Calculated properties

r2SCAN run on monoclinic YAu3Ga2 (#12) finished: atomic volume = 18.9 Å^3/atom
MACE-MPA-0+D3(BJ) (machine-learned potential) run on triclinic In3Ga3P2Sb3As (#1) finished: atomic volume = 27.5 Å^3/atom
PET-MAD-S 1.6 (machine-learned potential) run on orthorhombic MoPt2Ge3 (#26) finished: atomic volume = 16.0 Å^3/atom
rev-vdW-DF2 run on triclinic MnAsSeS3 (#2) finished: atomic volume = 19.7 Å^3/atom
r2SCAN run on Ir5ZnAl4 (P4/mmm) finished: atomic volume = 13.4 Å^3/atom
r2SCAN run on monoclinic ordered Al0.25Ga0.75As0.25Sb0.75 (#8) finished: atomic volume = 27.5 Å^3/atom
r2SCAN run on monoclinic ordered Mg0.5Zn0.5S (#8) finished: atomic volume = 21.1 Å^3/atom
vdW-DF2 run on orthorhombic SiP (#58) finished: atomic volume = 22.3 Å^3/atom; vs lab value: SiP (Cmc21): volume 20.64 Å³/atom (293 K, diffraction)
r²SCAN+D3(BJ) run on GeSbTe (Pnna) finished: atomic volume = 32.5 Å^3/atom
PBEsol+D3(BJ) run on orthorhombic Rb2GeClIBr2 (#71) finished: atomic volume = 34.9 Å^3/atom
PBEsol run on TaNb3Ru6 (Amm2) finished: atomic volume = 15.3 Å^3/atom
optB86b-vdW run on tetragonal TaTe4 (#124) finished: atomic volume = 29.5 Å^3/atom; vs lab value: TaTe4 (P4cc): volume 28.89 Å³/atom (diffraction)